First-principles data

GGA-PBEsol run on ordered WNbSi₁.₅Ge₀.₅ (Pm) finished: phonon-limited resistivity at 300 K = 26.7 μΩ cm
r2SCAN meta-GGA run on BaBiSbO6 (P312), on the lattice of BaBiAsO6 finished: theoretical smallest direct gap = 3.013 eV
GGA-PBEsol run on 2H-AgAlO₂, (0001)-plane biaxial strain: +1% finished: volume = 11.1 Å³ per atom; vs experiment: unstrained AgAlO2 (P63/mmc): volume = 11.09 Å³/atom (diffraction)
r2SCAN meta-GGA run on CdGa₂SnAs₄ (I4̄2m) finished: lowest optical phonon at the zone centre (negative if imaginary) = 59.94 cm⁻¹
TASK run on Ba₂CaO₃ (C2/c) finished: theoretical band gap = 5.14 eV
HSE06 hybrid DFT run on RbNbO₃ (R3m) finished: theoretical smallest direct gap = 4.574 eV
GGA-PBEsol run on CaCuGeSi2 (I4mm) finished: phonon-limited resistivity at 300 K = 16.5 μΩ cm
r2SCAN meta-GGA run on monoclinic HfO₂, uniaxial [001] strain of +2% finished: theoretical band gap = 4.64 eV; vs experiment: unstrained HfO2 (monoclinic, P21/c): band gap = 6.0 eV (approximate)